{"compound": "monoclinic Cs4Pt2S2TeSe", "space_group": "Cm", "method": "revPBE0+SOC", "calculated minimum direct band gap [eV]": 3.090}
{"compound": "cubic K2CaMgF6", "space_group": "Fm-3m", "method": "hybrid DFT (HSE06)", "calculated minimum direct band gap [eV]": 8.978}
{"compound": "tetragonal Na2HfBrI5", "space_group": "I4mm", "method": "DFT (PBEsol)", "calculated minimum direct band gap [eV]": 1.866}
{"compound": "2H-GaS", "method": "sX-LDA", "calculated minimum direct band gap [eV]": 2.244, "experimental value": "smallest direct gap 3.05 eV"}
{"compound": "monoclinic CsAlS2", "space_group": "C2/c", "method": "hybrid DFT (HSE06)", "calculated minimum direct band gap [eV]": 4.447}
{"compound": "monoclinic Ga3AlAsSb3", "space_group": "Cm", "method": "hybrid DFT (HSE06)", "calculated minimum direct band gap [eV]": 0.755}
{"compound": "rhombohedral Rb2KAu3Bi2", "space_group": "R-3m", "system": "under 1 GPa", "method": "TASK", "calculated minimum direct band gap [eV]": 1.718}
{"compound": "trigonal Pb5SnS5Se", "space_group": "P3m1", "system": "(0001)-plane biaxial strain: +3.6%, cell clamped out of plane", "method": "DFT (r2SCAN)", "remark": "doubtful: a control may not isolate what it is meant to, or may not be quite as described", "calculated minimum direct band gap [eV]": 0.825}
{"compound": "cubic GaAl3N4", "space_group": "P-43m", "method": "DFT (r2SCAN)", "calculated minimum direct band gap [eV]": 4.007, "experimental value": "Al0.75Ga0.25N (alloy, wurtzite, P63mc): band gap 5.25 eV (film, 300 K, deep-UV photoluminescence)"}
{"compound": "cubic Fr2NaInF6", "space_group": "Fm-3m", "method": "hybrid DFT (HSE06)", "calculated minimum direct band gap [eV]": 7.266}
{"compound": "ZrPt2S5Se", "space_group": "P3m1", "method": "HISS", "calculated minimum direct band gap [eV]": 2.037}
{"compound": "orthorhombic Cu2ZnSiS2Se2", "space_group": "Fmm2", "system": "under 6 GPa", "method": "DD-PBE0", "calculated minimum direct band gap [eV]": 2.077}
{"compound": "monoclinic SrBi2O4", "space_group": "C2/m", "system": "(100)-plane biaxial strain: +1.5%, cell clamped out of plane", "method": "PBE0+SOC", "calculated minimum direct band gap [eV]": 4.373}
{"compound": "hexagonal MgMoN2", "space_group": "P63/mmc", "system": "+2% uniaxial deformation along [0001], cell otherwise fixed", "method": "DD-r2SCANH", "calculated minimum direct band gap [eV]": 2.324}
{"compound": "tetragonal Pb6CdS7", "space_group": "I4/mmm", "method": "r2SCAN-L", "calculated minimum direct band gap [eV]": 0.982}
{"compound": "orthorhombic BaZrO3", "space_group": "C2221", "system": "using the BaTiO3 cell parameters", "method": "hybrid DFT (HSE06)", "calculated minimum direct band gap [eV]": 4.650, "experimental value": "unstrained BaZrO3 (cubic perovskite, Pm-3m): smallest direct gap 5.3 eV (Γ-Γ)"}